Calculated properties

Calculations on rock-salt rubidium bromide with PBE yield a B_0 of 12 GPa. In the lab, RbBr (Fm-3m) shows a bulk modulus of 13.4 GPa (NaCl structure).
Calculations on rock-salt CaS (Fm-3m) (+2.4% uniaxial strain along [001]) with PBEsol yield a B_0 of 57 GPa. As measured, CaS (oldhamite, Fm-3m) has a bulk modulus of 56.7 GPa (XRD under pressure).
With PET-OMAD-S (machine-learned potential), we obtain for rutile tin dioxide (relaxed from the rutile structure) a B_0 of 182 GPa. In the lab, SnO2 (P42/mnm) shows a bulk modulus of 212.3 GPa (single crystal, 298 K, ultrasonic pulse superposition).
Calculations on wurtzite cadmium telluride with PBEsol yield a B_0 of 42 GPa. When CdTe (zincblende, F-43m) is measured, the bulk modulus is 42 GPa (powder, high-pressure XRD).
Calculations on rhombohedral ordered Mg0.5Zn0.5Se (R-3m, #166) ((0001) plane strained biaxially by -1%) with PBEsol yield a B_0 of 77 GPa.
Calculations on tetragonal Lu2VAsO8 (I-4m2, #119) with PBEsol yield a B_0 of 146 GPa.
With PET-OMAD-S (machine-learned potential), we obtain for rhombohedral ordered Ga0.5Al0.5N (R-3m, #166) a B_0 of 253 GPa.
Calculations on ScInN2 (P4/mmm) with PET-OMAD-S (machine-learned potential) yield a B_0 of 182 GPa.
Calculations on In2BAsSb2 (I-4m2) with PET-OMat-S (machine-learned potential) yield a B_0 of 54 GPa.
With PBEsol, we obtain for rock-salt lithium bromide (Fm-3m, #225) a B_0 of 29 GPa. As measured, LiBr (Fm-3m) has a bulk modulus of 23.8 GPa.
With PBEsol, we obtain for B2 MgSc a B_0 of 52 GPa.
With r2SCAN, we obtain for PtCuAl (P3m1) a B_0 of 165 GPa.